DFT results

compound	space group	expt.	theory	remark	calculated band-gap energy [eV]
Dy3S2Cl5	Pnma	-	HSE06 hybrid DFT	4f levels left out	4.31
orthorhombic Cs2MnP2O7	Pnma	-	HSE06 hybrid DFT	-	5.02
GdOF	R-3m	-	HSE06 hybrid DFT	-	6.38
orthorhombic UNb3O10	Fddd	-	HSE06 hybrid DFT	-	2.26
triclinic C8H7O9Tb	P-1	-	HSE06 hybrid DFT	4f levels left out	6.13
orthorhombic Y3AmV4O16	C222	-	HSE06 hybrid DFT	-	2.91
tetragonal BaLaO2Cl	P4mm	-	HSE06 hybrid DFT	-	4.59
α-quartz germanium(IV) oxide	P3_121	band gap 6.6 eV (hexagonal, quartz type)	GW (G₀W₀@r2SCAN)	-	6.70
C18H10N2SSe	Pmn21	-	HSE06 hybrid DFT	-	2.90
triclinic C11H18N4O5SZn	P-1	-	HSE06 hybrid DFT	-	5.42
orthorhombic caesium chlorochromate	Pnma	-	r2SCAN meta-GGA	-	3.12
monoclinic Sr5Ag2F12	C2/m	-	HSE06 hybrid DFT	-	4.64
rhombohedral ScTlPo2	R-3m	-	HSE06 hybrid DFT	-	0.36
Ca2PdSi	R3m	-	HSE06 hybrid DFT	-	0.00
tetragonal MgPt2Al9	I4_1/amd	-	r2SCAN meta-GGA	-	0.00
tetragonal potassium trifluorochromate(II)	P4/mmm	-	HSE06 hybrid DFT	-	3.71
RbCeCu2P2	P-3m1	-	HSE06 hybrid DFT	-	0.00
monoclinic Tl2Ag2USe4	C2/m	-	HSE06 hybrid DFT	-	1.77
orthorhombic GdNpPO	Pmc2_1	-	HSE06 hybrid DFT	-	0.42
tetragonal LaMg6In2	P4/mmm	-	r2SCAN meta-GGA	-	0.00
orthorhombic Zr4MnN2	Cmcm	-	r2SCAN meta-GGA	-	0.00
rhombohedral InHf2(PO4)3	R-3c	-	r2SCAN meta-GGA	-	4.84
monoclinic SrY4Se5	C2/m	-	HSE06 hybrid DFT	-	0.00
MgAu2	I4/mmm	-	HSE06 hybrid DFT	-	0.00
orthorhombic HfBi2	Pnnm	-	r2SCAN+rVV10	-	0.00
tetragonal CsNaTe	P4/nmm	-	HSE06 hybrid DFT	-	2.90
monoclinic titanium oxide sulfate	C2/c	-	HSE06 hybrid DFT	-	4.31
monoclinic strontium pyrotantalate	C2/m	Sr2Ta2O7 (Cmcm): band gap 4.55 eV (powder)	r2SCAN meta-GGA	-	5.09
SrSn2I6	C2/m	-	HSE06 hybrid DFT	-	2.83
monoclinic trilithium tantalate	C2/m	Li3TaO4 (alloy, Fm-3m): band gap 4.65 eV	HSE06 hybrid DFT	-	4.20
monoclinic Ca4CuAg	C2/c	-	r2SCAN meta-GGA	-	0.00
KLiPtCl6	P312	-	r2SCAN+rVV10	-	2.35